Within r²SCAN50, MgCd2Hg2Te5 (Imm2) is found to have a volume of 34 Å³ per atom.

Mg5HgO6 (P-6m2) was studied in DFT-PBEsol, where its volume equals 12 Å³ per atom.

Within DFT-PBEsol, copper aluminium ditelluride (P-4m2) is found to have a volume of 27 Å³ per atom.

MgBeSe2 (P-4m2) was studied in DFT (LDA), where its volume equals 21 Å³ per atom.

Within r²SCAN+rVV10, β-plumbic oxide (uniaxial [100] strain of +1.5%) (remark: doubtful: the cells may differ in a second way, such as a distortion that only some of them made, so their differences needn't come from the stated change) is found to have a volume of 14 Å³ per atom. Experimentally, unstrained PbO2 (P42/mnm) has a volume of 13.88 Å³/atom (diffraction).

In2Al2SbAs3 (Cm) was studied in SCAN+rVV10, where its volume equals 27 Å³ per atom.

ordered Sn0.125Ge0.75Si0.125 (R3m) was studied in DFT-PBEsol, where its volume equals 24 Å³ per atom.

Within rVV10, Ti4WCo3 (P4/mmm) is found to have a volume of 14 Å³ per atom.

Within r²SCAN+rVV10, Y2Mn3RuSi4 (C222) is found to have a volume of 16 Å³ per atom.

Within DFT-r2SCAN, full-Heusler VRu2Si (remark: not the ground state) is found to have a volume of 13 Å³ per atom.

Within TM, Mg2NiZn3 (R-3m) is found to have a volume of 15 Å³ per atom.

Ir3PtAl4 (Pmmm) was studied in PET-OMat-S (machine-learned potential), where its volume equals 14 Å³ per atom.

Within EAM (force field), Zr2TiAu (P4/mmm) (-1.6% (100) biaxial strain) is found to have a volume of 21 Å³ per atom.

Within DFT-HSE06, Zr2CoNi (P2_1/m) (at p = 4 GPa) is found to have a volume of 16 Å³ per atom.

Within AM05, Hf3TaO (Pm-3m) is found to have a volume of 17 Å³ per atom.

Rb2TaMnF6 (Fm-3m) was studied in DFT-PBEsol, where its volume equals 16 Å³ per atom.